Calculations on TlGaSSe [P3m1] with PET-OMat-S+D3(BJ) (machine-learned potential) yield a mean atomic volume of 25.4 Å³/atom.
With r2SCAN meta-GGA, we obtain for wollastonite-type calcium metagermanate (+1.6% equibiaxial strain in (001)) a mean atomic volume of 14.9 Å³/atom. In experiments on unstrained CaGeO3 (P-1), the volume is 14.31 Å³/atom (diffraction).
With SCAN, we obtain for ruthenium (Ru) (+0.8% equibiaxial strain in (0001)) a mean atomic volume of 13.5 Å³/atom. In experiments on unstrained Ru (P63/mmc), the volume is 13.55 Å³/atom (diffraction).
Calculations on W₆IrRh [Pm-3] with AM05 yield a mean atomic volume of 15.0 Å³/atom.
With HSE06 hybrid DFT, we obtain for Cd₂Mg₄Se₃Te₃ [P3m1] a mean atomic volume of 30.6 Å³/atom.
With r2SCAN meta-GGA, we obtain for Ba₆Sr₅CaMg₄ [C2/m] (+2% equibiaxial strain in (010)) a mean atomic volume of 50.4 Å³/atom.
With DFT (PBEsol), we obtain for Y₈Te₃ [C2/m] (+1% equibiaxial strain in (100)) a mean atomic volume of 29.0 Å³/atom.
With r²SCAN+SOC, we obtain for Mg2Cu2BiSb [P-4m2] a mean atomic volume of 20.6 Å³/atom.
With rigid-ion Morse (force field), we obtain for ordered Ge₀.₅Si₀.₅O₂ [P-42₁m] (-1.6% equibiaxial strain in (100)) a mean atomic volume of 8.7 Å³/atom.
Calculations on MnTl12 [Im-3] with r²SCAN+rVV10 yield a mean atomic volume of 28.2 Å³/atom.
Calculations on Y2ZnAl [P4/mmm] with DFT (PBEsol) yield a mean atomic volume of 22.3 Å³/atom.
Calculations on AlB₄P₄Sb [Imm2] with DFT (PBEsol) yield a mean atomic volume of 14.3 Å³/atom.
Calculations on Sb₃TeS₂ [P-3m1] with r²SCAN+D3(BJ) yield a mean atomic volume of 27.8 Å³/atom.
With r2SCAN meta-GGA, we obtain for ScAg₂O₄ [I4₁/a] (-2% equibiaxial strain in (001)) a mean atomic volume of 11.3 Å³/atom.
With DFT (PBEsol), we obtain for Y₄AuAsSe₂ [P-1] a mean atomic volume of 23.7 Å³/atom.
Calculations on La₄Ti₃O₁₂ [R-3] with MACE-MPA-0 (machine-learned potential) yield a mean atomic volume of 12.5 Å³/atom. Experiment gives it a volume of 12.33 Å³/atom (diffraction).